DFT results

trigonal Mg2Al2Se5 (P-3m1), +4.5% shear strain between [1-100] and [0001] by PBE0 → theoretical E_gap 2.9 eV
trigonal CdHgZn4Se6 (P3m1) by DFT (r2SCAN) → theoretical E_gap 0.7 eV
orthorhombic V2Pd (Fmmm) by DFT-PBEsol → theoretical E_gap 0.0 eV
Fe2AlB2 MAB phase, spins parallel by DFT (LDA) → theoretical E_gap 0.0 eV; vs lab value: Fe2AlB2 (Cmmm): band gap = 0 eV (metallic, no gap)
tetragonal tin dioxide (I4/m), +3.38% shear strain between [100] and [001] by HSE06@PBE → theoretical E_gap 3.6 eV; vs lab value: unstrained SnO2 (tetragonal, P42/mnm): band gap = 3.6 eV
ZrS3 (Cmcm), at 4.5 GPa by HSE06+D3 → theoretical E_gap 1.6 eV; vs lab value: ZrS3 (monoclinic, P21/m) at ambient pressure: optical gap = 2.17 eV (single crystal, optical transmission)
orthorhombic Au2CdSiS2Se2 (Fmm2) by hybrid DFT (HSE06) → theoretical E_gap 0.9 eV
rhombohedral TlLi2BiCl6 (R-3) by DD-r2SCANH → theoretical E_gap 5.4 eV
rhombohedral Ti3MoSi4C8 (R3m), at 6 GPa by DFT (r2SCAN) → theoretical E_gap 0.0 eV
Rb2SrF2I2 (I4/mmm), on the lattice of Rb2CaF2I2 by DD-r2SCANH → theoretical E_gap 6.7 eV
orthorhombic Pt2NiAl3 (Fmmm) by DFT (LDA) → theoretical E_gap 0.0 eV
CsTaF6 (R-3) by DD-r2SCANH → theoretical E_gap 13.0 eV